First-principles data

formula & symmetry & theory & result & lab value \\
\hline
zircon-type YbPO$_4$ & - & BEEF-vdW & lattice constant a 6.974 Å; lattice constant c 6.092 Å & a = 6.824, c = 5.98 Å (zircon) \\
Ta & Im-3m & PBE+D3 & lattice constant a 3.286 Å & a = 3.3 Å (cubic) \\
K$_2$EuGeSe$_5$ & P2$_1$/c, No. 14 & HSEsol & lattice constant a 11.679 Å; lattice constant b 9.950 Å; lattice constant c 8.815 Å; cell angle β 90.96 degrees & - \\
monoclinic GeP & C2/m, No. 12 & revTPSS & lattice constant a 15.936 Å; lattice constant b 3.623 Å; lattice constant c 9.462 Å; cell angle β 105.19 degrees & a = 15.195, b = 3.634, c = 9.194 Å (single crystal, single-crystal X-ray diffraction, on the paper's own axes) \\
PrB$_6$ & Pm-3m, No. 221 & r²SCANh & lattice constant a 4.137 Å & a = 4.148 Å (cubic) \\
B20 PtAl & - & optB88-vdW & lattice constant a 4.917 Å & a = 4.866 Å (FeSi type) \\
pyrite-type SiP2 & Pa-3 & MS2 & lattice constant a 5.673 Å & a = 5.705 Å (pyrite) \\
defect chalcopyrite HgGa$_2$Se$_4$ & I-4, No. 82 & rev-vdW-DF2 & lattice constant a 5.781 Å; lattice constant c 10.912 Å & a = 5.72, c = 10.762 Å (ordered tetragonal) \\
L12 PdAu$_3$ & Pm-3m, No. 221 & r2SCAN & lattice constant a 4.067 Å & - \\
KGaSnSe$_4$ & I222, No. 23 & HSE06 & lattice constant a 6.483 Å; lattice constant b 8.488 Å; lattice constant c 8.420 Å & - \\
Bi$_3$O$_4$Cl & C2/c, No. 15 & r2SCAN & lattice constant a 19.464 Å; lattice constant b 5.690 Å; lattice constant c 5.731 Å & - \\
perovskite YTiO3 & Pnma & vdW-DF3-opt2 & lattice constant a 5.677 Å; lattice constant b 7.608 Å; lattice constant c 5.296 Å & a = 5.679 Å (293 K, diffraction, on the paper's own axes) \\
NaBrO3 & P213 & vdW-DF-cx & lattice constant a 6.722 Å & a = 6.703 Å (cubic) \\
Tl2Ba2CaCu2O8 & I4/mmm & r²SCAN+D4 & lattice constant a 3.835 Å; lattice constant c 29.871 Å & a = 3.85, c = 29.55 Å (2212, tetragonal) \\
Fe$_4$O$_5$ & Cmcm, No. 63 & optB86b-vdW & lattice constant a 2.804 Å; lattice constant b 9.879 Å; lattice constant c 12.582 Å & a = 2.891, b = 9.802, c = 12.58 Å (orthorhombic, N=3 member, X-ray diffraction, on the paper's own axes) \\
rhombohedral B$_4$C & - & BEEF-vdW & lattice constant a 5.647 Å; lattice constant c 12.114 Å & a = 5.6, c = 12.07 Å \\
orthorhombic YF$_3$ & Pnma, No. 62 & PBE0 & lattice constant a 6.257 Å; lattice constant b 6.872 Å; lattice constant c 4.558 Å & a = 6.367, b = 6.858, c = 4.393 Å (orthorhombic beta-YF3 type, 293 K, Pnma setting, X-ray diffraction, on the paper's own axes) \\
Fe$_2$BP$_3$O$_{12}$ & P6$_3$/m, No. 176 & HSEsol & lattice constant a 8.020 Å; lattice constant c 7.379 Å & a = 8.035, c = 7.416 Å (hexagonal, single crystal) \\
L21 Ni$_2$VSn & - & revPBE & lattice constant a 6.101 Å & a = 6.035 Å (diffraction) \\
hausmannite (Mn$_3$O$_4$) & - & r²SCAN+U & lattice constant a 5.780 Å; lattice constant c 9.480 Å & a = 5.76, c = 9.44 Å (hausmannite) \\
Ti$_2$GaN MAX phase & - & LDA & lattice constant a 2.954 Å; lattice constant c 13.042 Å & a = 3 Å (hexagonal) \\
cubic Laves phase LaIr$_2$ & - & revPBE & lattice constant a 7.771 Å & a = 7.686 Å (C15 Cu2Mg type) \\
B2 ScRh & Pm-3m, No. 221 & AM05 & lattice constant a 3.184 Å & a = 3.206 Å (CsCl type) \\
B2 YMg & Pm-3m & vdW-DF-cx & lattice constant a 3.772 Å & a = 3.796 Å (experiment quoted from Pearson's Handbook) \\